chalcopyrite NaPN₂ [I4̄2d]
functional: HSE06
calculated direct gap Eg^dir: 6.36 eV

rhombohedral (CF₄)(NOF₃) [R3m]
functional: HSE06
calculated direct gap Eg^dir: 8.09 eV

trigonal HfCdP₂ [P3m1]
functional: r2SCANh
calculated direct gap Eg^dir: 1.04 eV
mass density: 6.73 g cm⁻³
energy relative to competing phases: 129 meV/atom

Li2BiSbS4 [P2/m]
functional: HSE06
calculated direct gap Eg^dir: 1.68 eV

2H epsilon-gallium selenide
functional: HSE06+D3
calculated direct gap Eg^dir: 1.74 eV
calculated band gap including spin-orbit coupling: 1.65 eV
mass density: 5.23 g cm⁻³
energy relative to competing phases: -85 meV/atom
lab value: smallest direct gap 2.02 eV (2H epsilon layered hexagonal, 300 K, optical absorption), band gap 1.97 eV (ε, single crystal, indirect, optical absorption); GaSe (phase not stated): density 5.03 g/cm³ (298 K)

monoclinic B₃ON₂H [Cm]
functional: HSE06
calculated direct gap Eg^dir: 6.36 eV

Al2GeTe [I-42d]
functional: HSE06
calculated direct gap Eg^dir: 1.62 eV

cubic ordered Hg₀.₅Zn₀.₅Ga₂O₄ [F4̄3m]
functional: HSE06
calculated direct gap Eg^dir: 2.88 eV